{"formula": "Al6C3N2", "sg": "R-3m", "case": "at 3 GPa", "xc": "r2SCAN meta-GGA", "volume [Å³ per atom]": 11, "experimental value": "Al6C3N2 (R-3m) at ambient pressure: volume 11.08 Å³/atom (diffraction)"}